Simulation summary

In the lab, RbCaF3 (perovskite, Pm-3m) shows a shear modulus of 27.28 GPa (298 K, Hill average of measured single-crystal constants, ultrasonic pulse). Calculations on rubidium calcium fluoride (RbCaF3) [#127] with PBEsol yield a shear modulus (VRH average) of 26.88 GPa, a polycrystalline Young's modulus (Hill) of 68.47 GPa, an elastic constant C11 of 75.36 GPa, an elastic constant C12 of 36.58 GPa and an elastic constant C13 of 30.02 GPa.

Measurements on bulk Ni3S2 (R32) find a band gap of 0 eV (a metal, no gap). With r²SCAN, we obtain for the (0001) face of heazlewoodite (Ni3S2) (9.3 Å film) a calculated E_gap of 0.00 eV.

Calculations on a neutral vacancy on the O sublattice (V_O) (next to 1 Mg, 2 Si and 1 Zn) in Zn3MgSi2O8 [#44] (28-atom cell, from the pure elements) with r²SCAN yield a ΔE_f of 6.10 eV.

Calculations on the intermetallic RhNi (100) surface [#141] (3.6 Å film) with PBEsol yield an average nearest-neighbor distance of 2.440 Å, a distance between the top and bottom atomic planes of the slab of 1.715 Å and a shortest interatomic contact of 2.430 Å.

With r²SCAN, we obtain for the (100) surface of CaCoNiGe2 [I-4m2] (5.9 Å film) (remark: doubtful) an average DOS within approximately ±0.2 eV of the Fermi level of 0.380 states/eV per atom, a spin polarisation in the vicinity of the Fermi level of -5.94 % and a max. atomic spin moment m_s of 1.301 Bohr magnetons.

With HSE06, we obtain for the (110) surface of Mg4Ag5Bi [P4/mmm] (7.1 Å film) an average DOS within approximately ±0.2 eV of the Fermi level of 0.312 states/eV per atom.

With PBEsol, we obtain for the intermetallic RbMgBi (100) surface [#129] (7.4 Å film) a specific surface energy of 0.41 J m⁻².

Calculations on Zn7HgS4Te4 [#156] with HSE03 yield a calculated gap between the highest occupied and lowest unoccupied levels of 0.123 eV.

With r²SCAN, we obtain for a neutral vacancy on the Cu sublattice (V_Cu) in intermetallic AuCuIn4 [#123] (24-atom cell) a mean radial shift ⟨Δr⟩ of the defect's first neighbours (negative if inward) of -0.045 Å and a largest displacement of a host atom of 0.045 Å.

Calculations on the intermetallic Nb5Au (100) surface [#65] (9.2 Å film) with vdW-DF3-opt1 yield a work function Φ of 4.69 eV.

With r²SCAN, we obtain for a neutral Ni vacancy in Hf2NiAl3 [P63/mmc] (36-atom cell) an average DOS within approximately ±0.4 eV of the Fermi level of 0.786 states/eV per atom.

Calculations on HfZrNb4Mo2B8 [P2/m] with SevenNet-l3i5 (machine-learned potential) yield a transverse sound velocity v_t of the polycrystalline aggregate of 3.811 km/s and an elastic Debye temperature θ_D of 542.8 K.